* monoclinic strontium pyroniobate [#12]: r2SCAN average volume per atom 18 Å^3/atom [experimental value: Sr2Nb2O7 (Cmc21): volume 13.58 Å³/atom (diffraction)]
* La6BiS12 [R-3]: HSE06 average volume per atom 28 Å^3/atom